formula  space group  functional  result  measured
Dy2Fe2Si2C  No. 12  DFT-r2SCAN  elastic constant (C44) 104 GPa; elastic constant (C55) 68.9 GPa; elastic constant (C66) 77.2 GPa; elastic constant (C15) 17.2 GPa; elastic constant (C25) 4.3 GPa; elastic constant (C35) -23.8 GPa  -
BiVSbO6  No. 15  r2SCAN+U  elastic constant (C11) 277 GPa; elastic constant (C12) 142 GPa; elastic constant (C13) 101 GPa; elastic constant (C22) 263 GPa; elastic constant (C23) 94.6 GPa; elastic constant (C33) 170 GPa  -
AgMnPdO4  No. 74  r2SCAN+U  elastic constant (C44) 48.2 GPa; elastic constant (C55) 20.0 GPa; elastic constant (C66) 14.3 GPa  -
BaSr2CaSe4  No. 10  r2SCAN+rVV10  elastic constant (C11) 82.5 GPa; elastic constant (C12) 24.0 GPa; elastic constant (C13) 31.9 GPa; elastic constant (C22) 82.3 GPa; elastic constant (C23) 32.0 GPa; elastic constant (C33) 76.0 GPa  -
MnFeGa2  Pmmm  DFT-r2SCAN  elastic constant (C11) 248 GPa; elastic constant (C12) 79.3 GPa; elastic constant (C13) 40.2 GPa; elastic constant (C22) 186 GPa; elastic constant (C23) 81.8 GPa; elastic constant (C33) 251 GPa  -
BaMgZn  No. 12  DFT-r2SCAN  elastic constant (C11) 33.2 GPa; elastic constant (C12) 20.9 GPa; elastic constant (C13) 14.0 GPa; elastic constant (C22) 44.5 GPa; elastic constant (C23) 14.5 GPa; elastic constant (C33) 40.1 GPa  -
Ba3In2WO9  No. 71  DFT-r2SCAN  elastic constant (C44) 77.4 GPa; elastic constant (C55) 77.6 GPa; elastic constant (C66) 74.6 GPa  -
HgCdSe2  No. 8  r2SCAN+rVV10  elastic constant (C44) 11.7 GPa; elastic constant (C55) 16.3 GPa; elastic constant (C66) 11.1 GPa; elastic constant (C15) 6.3 GPa; elastic constant (C25) -3.0 GPa; elastic constant (C35) -0.9 GPa  -
Sc8C3OS4  R-3m  DFT-r2SCAN  elastic constant (C11) 262 GPa; elastic constant (C12) 71.0 GPa; elastic constant (C13) 70.2 GPa; elastic constant (C33) 255 GPa; elastic constant (C44) 104 GPa; elastic constant (C14) -9.1 GPa  -
ThGeS  No. 139  DFT-r2SCAN  elastic constant (C11) 182 GPa; elastic constant (C12) 69.8 GPa; elastic constant (C13) 63.8 GPa; elastic constant (C33) 187 GPa; elastic constant (C44) 61.8 GPa; elastic constant (C66) 70.4 GPa  -
CaAl2S4  No. 66  DFT-r2SCAN  elastic constant (C11) 146 GPa; elastic constant (C12) 21.5 GPa; elastic constant (C13) 22.4 GPa; elastic constant (C22) 68.9 GPa; elastic constant (C23) 21.1 GPa; elastic constant (C33) 74.3 GPa  -
InPS4  No. 82  DFT-r2SCAN  elastic constant (C11) 38.0 GPa; elastic constant (C12) 5.1 GPa; elastic constant (C13) 20.6 GPa; elastic constant (C33) 35.1 GPa; elastic constant (C44) 20.3 GPa; elastic constant (C66) 12.6 GPa  C11 = 43.68 GPa (Brillouin scattering), C12 = 9.02 GPa (Brillouin scattering), C13 = 23.8 GPa (Brillouin scattering), C33 = 40.7 GPa (Brillouin scattering), C44 = 22.8 GPa (Brillouin scattering), C66 = 13.6 GPa (Brillouin scattering)
SrCuScS3  No. 11  DFT-r2SCAN  elastic constant (C46) 0.0 GPa  -
Hf3Nb3Al2  No. 47  DFT-r2SCAN  elastic constant (C44) 73.0 GPa; elastic constant (C55) 100 GPa; elastic constant (C66) 60.2 GPa  -
La3Ni4Si2  No. 12  DFT-r2SCAN  elastic constant (C46) -5.2 GPa  -
PbPd(IO3)4  No. 1  DFT-r2SCAN  elastic constant (C45) 1.7 GPa; elastic constant (C46) 0.9 GPa; elastic constant (C56) -1.0 GPa  -
Pd5Te  No. 12  DFT-r2SCAN  elastic constant (C44) 50.7 GPa; elastic constant (C55) 50.1 GPa; elastic constant (C66) 12.3 GPa; elastic constant (C15) 23.0 GPa; elastic constant (C25) 11.8 GPa; elastic constant (C35) -43.8 GPa  -
C15H11NO  No. 2  r2SCAN+rVV10  elastic constant (C45) 1.3 GPa; elastic constant (C46) -0.3 GPa; elastic constant (C56) -1.1 GPa  -
PtAuAl2  No. 99  DFT-r2SCAN  elastic constant (C11) 175 GPa; elastic constant (C12) 141 GPa; elastic constant (C13) 104 GPa; elastic constant (C33) 296 GPa; elastic constant (C44) 83.0 GPa; elastic constant (C66) 87.0 GPa  -
Y2Ni4InGe3  No. 115  DFT-r2SCAN  elastic constant (C11) 200 GPa; elastic constant (C12) 67.0 GPa; elastic constant (C13) 107 GPa; elastic constant (C33) 179 GPa; elastic constant (C44) 50.6 GPa; elastic constant (C66) 46.4 GPa  -
BaSe2F10  C2/c  r2SCAN+rVV10  elastic constant (C46) 3.8 GPa  -
CsCl-type ScAl  -  DFT-r2SCAN  elastic constant (C11) 100 GPa; elastic constant (C12) 72.7 GPa; elastic constant (C44) 100 GPa  -
Ti4CoZn  No. 123  DFT-r2SCAN  elastic constant (C11) 231 GPa; elastic constant (C12) 66.2 GPa; elastic constant (C13) 105 GPa; elastic constant (C33) 163 GPa; elastic constant (C44) 99.8 GPa; elastic constant (C66) 56.3 GPa  -
Ca2NiTaO6  P21/m  r2SCAN+U  elastic constant (C46) -0.4 GPa  -
BaCa2VF8  No. 10  r2SCAN+U  elastic constant (C44) 31.0 GPa; elastic constant (C55) 19.5 GPa; elastic constant (C66) 30.5 GPa; elastic constant (C15) -18.8 GPa; elastic constant (C25) -0.8 GPa; elastic constant (C35) -4.2 GPa  -
LaNi4Pd  Cmmm  DFT-r2SCAN  elastic constant (C11) 222 GPa; elastic constant (C12) 108 GPa; elastic constant (C13) 105 GPa; elastic constant (C22) 212 GPa; elastic constant (C23) 82.8 GPa; elastic constant (C33) 274 GPa  -
Hf2FeSi2  No. 12  DFT-r2SCAN  elastic constant (C11) 289 GPa; elastic constant (C12) 126 GPa; elastic constant (C13) 45.7 GPa; elastic constant (C22) 262 GPa; elastic constant (C23) 97.1 GPa; elastic constant (C33) 302 GPa  -
YIr2Al10  No. 63  DFT-r2SCAN  elastic constant (C11) 238 GPa; elastic constant (C12) 78.2 GPa; elastic constant (C13) 77.1 GPa; elastic constant (C22) 264 GPa; elastic constant (C23) 67.7 GPa; elastic constant (C33) 228 GPa  -
Zr2Ru5GeSi2  No. 127  DFT-r2SCAN  elastic constant (C11) 350 GPa; elastic constant (C12) 178 GPa; elastic constant (C13) 159 GPa; elastic constant (C33) 321 GPa; elastic constant (C44) 102 GPa; elastic constant (C66) 132 GPa  -
delafossite CoPdO2  -  r2SCAN+U  elastic constant (C11) 350 GPa; elastic constant (C12) 129 GPa; elastic constant (C13) 134 GPa; elastic constant (C33) 617 GPa; elastic constant (C44) 60.5 GPa; elastic constant (C14) -4.8 GPa  -
SrSi7P10  P1  DFT-r2SCAN  elastic constant (C44) 42.7 GPa; elastic constant (C55) 27.0 GPa; elastic constant (C66) 38.7 GPa; elastic constant (C14) -4.6 GPa; elastic constant (C15) -7.7 GPa; elastic constant (C16) -5.6 GPa  -
C16H14O10  No. 2  r2SCAN+rVV10  elastic constant (C44) 7.8 GPa; elastic constant (C55) 11.0 GPa; elastic constant (C66) 16.3 GPa; elastic constant (C14) 4.1 GPa; elastic constant (C15) -1.2 GPa; elastic constant (C16) -12.7 GPa  -